Calculated properties

crystal & space group & case & theory & remark & result & observed \\
\hline
CdZnSSe & R3m, no. 160 & substitutional aluminum impurity at the zinc site (next to 4 S), 1-in-8 replacement & PBE+D4 & doubtful: it includes the strain energy of another functional's geometry & substitutional energy 0.47 eV & - \\
W2Mo (100) surface & C2/m, no. 12 & film thickness 19.1 Å & DFT (PBE) & - & average nearest-neighbor distance 2.709 Å; height difference between the highest and lowest nuclei in the film 17.18 Å; minimum atomic pair distance r_min 2.646 Å & - \\
YAl3N4 & P3m1, no. 156 & substitutional carbon impurity at the nitrogen site (site 2 of 4), 1-in-16 replacement & DFT (PBEsol) & - & total spin magnetic moment of the cell 1 μ_B; largest local spin magnetic moment μ_spin 0.176 μ_B & - \\
TaSnSe4 & P2/m, no. 10 & - & rVV10 & doubtful: it includes the strain energy of another functional's geometry & heat of formation -0.47 eV/atom & - \\
Pb2CGe (11-20) surface & R3m, no. 160 & film thickness 4.1 Å & DFT (PBEsol) & doubtful: it includes the strain energy of another functional's geometry & specific surface energy 0.48 J m⁻² & - \\
inverse perovskite Sc3InN & - & substitutional lead impurity at the indium site, 12.5% Pb-doped & DFT (PBE) & - & unit-cell edge length a 4.472 Å; average bond length at the dopant site (12 nearest neighbors) 3.181 Å; relative change in volume per atom 0.125 % & - \\
Pb2CaWO6 & I4/m, no. 87 & - & DFT (PBE) & doubtful & electron band mass 0.86 m0 & - \\
ordered MoGe0.5Si1.5 (010) surface & Amm2, no. 38 & film thickness 9.1 Å & DFT (PBEsol) & - & average nearest-neighbor distance 2.540 Å; height difference between the highest and lowest nuclei in the film 7.163 Å; minimum atomic pair distance r_min 2.495 Å & - \\
ZrMoS4 & Pmmn, no. 59 & - & GFN1-xTB (tight binding) & doubtful: it relaxed to a cell whose proportions differ from the given one's by over 8% & electronic DOS in a window of about ±0.4 eV centered on the Fermi energy 0.586 states/eV per atom & - \\
HfSn2S5Se & Cm & sheet, 1 layer & rev-vdW-DF2 & - & calculated electronic band gap 0.54 eV & - \\
CaZrO3 & Imma & - & DFT-LDA & doubtful: it includes the strain energy of another functional's geometry & heat of formation -3.64 eV/atom & CaZrO3 (Pnma): formation enthalpy -1776 kJ/mol (powder, 298.15 K, hydrofluoric acid solution calorimetry) \\
KYS2 & R-3m & (11-20) surface, 4.1 Å film & r2SCAN meta-GGA & - & E_vac − E_CBM 2.01 eV & - \\
B3 ZnO (110) surface & - & film thickness 11.3 Å & DFT (PBEsol) & - & IP 6.02 eV & ZnO (P63mc): ionisation energy 7.92 eV \\
beta-MgCl2 & P-3m1 & neutral Cl interstitial, under +1% of biaxial strain in the (0001) plane, 72-atom cell & r²SCAN+D4 & - & total spin magnetic moment of the cell 1 μ_B; largest local spin magnetic moment μ_spin 0.513 μ_B & - \\
PbSnSTe & R3m, no. 160 & - & r²SCAN+rVV10 & doubtful: the gap is so narrow that the bands may be inverted & electron band mass 0.15 m0 & - \\
NiAs-type SnCu (10-10) surface & P6_3/mmc, no. 194 & film thickness 10.7 Å & DFT (PBEsol) & - & average nearest-neighbor distance 2.562 Å; height difference between the highest and lowest nuclei in the film 9.099 Å; minimum atomic pair distance r_min 2.483 Å & - \\